DFT results

Task: estimate the PBEsol result for O3-NaRhO₂ ((11-20) biaxial strain, ε = +2%).
Answer: unit-cell parameter c 15.58 Å, crystal density 5.917 g/cc, average nearest-neighbor distance ⟨dNN⟩ 2.149 Å, distance from rhodium to the closest atom in its first coordination shell 2.066 Å, longest Rh–X distance (X = first-shell neighbor) 2.082 Å and (11-20) out-of-plane strain -1.183 %
As measured, unstrained NaRhO2 (R-3m) has a = 3.097, c = 15.527 Å (diffraction).

Q: What does PBEsol give for tetragonal Pb₂SnS₃ [I4/mmm, tetragonal]?
A: The Voigt–Reuss–Hill shear modulus is 32.57 GPa, the VRH Young's modulus is 82.67 GPa, the single-crystal elastic constant C11 is 101.2 GPa, the single-crystal elastic constant C12 is 62.11 GPa, the single-crystal elastic constant C13 is 15.36 GPa and the single-crystal elastic constant C33 is 149.6 GPa.

Task: estimate the r2SCAN result for cubic HfRh₃ [Pm-3m, cubic] ((001) in-plane biaxial strain of -3.6%, no out-of-plane cell relaxation).
Answer: ρλ perpendicular to the c-axis 6.876 10⁻¹⁶ Ω m², ρλ product along [001] 7.337 10⁻¹⁶ Ω m², strain energy 72.90 meV/atom and average of the two in-plane principal stresses (tension taken as positive) -23.75 GPa

Task: estimate the PET-MAD-S 1.6 (machine-learned potential) result for tetragonal SbPS₄ [I-4, tetragonal] (remark: without LO-TO splitting).
Answer: highest optical phonon frequency at Γ 528 1/cm

Task: estimate the PBEsol result for trigonal InAl₂P₃ [P3m1, trigonal].
Answer: crystal density 3.290 g/cc, average nearest-neighbor distance ⟨dNN⟩ 2.390 Å, lattice parameter along the a axis 3.962 Å, unit-cell parameter c 9.716 Å and P-site bond length averaged over the 4 nearest neighbours 2.429 Å

Task: estimate the PBEsol result for trigonal InAlN₂ [P3m1, trigonal] ((0001) biaxial strain, ε = +0.8%).
Answer: Voigt–Reuss–Hill shear modulus 75.26 GPa, VRH Young's modulus 194.3 GPa, single-crystal elastic constant C11 253.5 GPa, single-crystal elastic constant C12 101.2 GPa and single-crystal elastic constant C13 93.01 GPa

Task: estimate the PBE0 result for trigonal B₂NP [P3m1, trigonal] ((0001) in-plane biaxial strain of +1.5%, no out-of-plane cell relaxation).
Answer: computed Eg^dir 2.618 eV

Task: estimate the r2SCAN result for cubic ZnIn₂ [Fm-3m, cubic].
Answer: bulk modulus 50 GPa

Task: estimate the LDA result for tetragonal InGaAl₂N₄ [P-42m, tetragonal].
Answer: hole conductivity effective mass (directional harmonic mean) 0.503 mₑ

Task: estimate the PBE result for strontiofluorite (SrF₂) ((001) biaxial strain, ε = -1.2%).
Answer: strain energy 1.982 meV/atom and average of the two in-plane principal stresses (tension taken as positive) -1.572 GPa

Task: estimate the rSCAN result for tetragonal PbTiO₃ [P4mm, tetragonal] (remark: doubtful: it includes the strain energy of another functional's geometry).
Answer: ΔHf -2.61 eV per atom
Experiment gives it a formation enthalpy of -1145.2 kJ/mol (tetragonal, 298 K).

Task: estimate the r2SCAN result for cubic NaLi₂As [Fm-3m, cubic].
Answer: bulk modulus 37 GPa

Q: What does PBEsol give for hexagonal TiWAlC [P-6m2, hexagonal]?
A: The bulk modulus is 187 GPa.

Q: What does PET-OMat-S (machine-learned potential) give for wurtzite ZnO [P6₃mc, hexagonal]?
A: The atomic volume is 12.4 Å^3/atom.
In experiments on it, the volume is 11.90 Å³/atom (293 K, diffraction).

Q: What does PBEsol give for cubic CaPd [Pm-3m, cubic] (in the CaCd lattice)?
A: The N(E) within ~0.2 eV of EF is 0.426 states/eV per atom, the Fermi velocity averaged over the Fermi surface is 6.645 10⁵ m/s, the Voigt–Reuss–Hill shear modulus is 12.00 GPa, the VRH Young's modulus is 29.06 GPa, the single-crystal elastic constant C11 is 37.08 GPa and the single-crystal elastic constant C12 is 6.56 GPa.

Q: What does PBE give for trigonal TaSi₃C₄ [P3m1, trigonal]?
A: The N(E) within ~0.2 eV of EF is 0.297 states/eV per atom.

Q: What does HSE06@PBE give for wurtzite CdSe [P63mc] (at 1 GPa)?
A: The computed E_gap is 1.48 eV.
Experimentally, CdSe (P63mc) at ambient pressure has a band gap of 1.74 eV (300 K).

Task: estimate the MACE-MPA-0 (machine-learned potential) result for hexagonal NiS ([1-100] axis strained uniaxially by -2.4%).
Answer: atomic volume 13.4 Å^3/atom
In experiments on unstrained NiS (P63/mmc), the volume is 13.60 Å³/atom (diffraction).

Task: estimate the GLLB-SC result for YGaN2 [P3m1] (-1% biaxial strain in the (0001) plane).
Answer: CBM effective mass 0.19 mₑ

Task: estimate the GW (G₀W₀@PBE) result for zinc-blende AlP (under an applied pressure of 1.5 GPa).
Answer: computed E_gap 2.28 eV
In the lab, AlP (F-43m) at ambient pressure shows a band gap of 2.45 eV (300 K).

Task: estimate the PBEsol result for EuGe2-type BaSi₂.
Answer: resistivity ρ at 300 K 26.7 μΩ·cm

Task: estimate the PET-OMAD-S (machine-learned potential) result for monoclinic Mg₃CdTe₄ [Cm, monoclinic].
Answer: shear sound speed (polycrystalline) 1.647 km s⁻¹ and ΘD (elastic) 171.0 K

Task: estimate the PBE result for L12 PtCu₃.
Answer: N(E) within ~0.2 eV of EF 0.426 states/eV per atom

Q: What does PBEsol give for tetragonal SnSiGe₂ [P-4m2, tetragonal]?
A: The ΔHf is 0.06 eV per atom.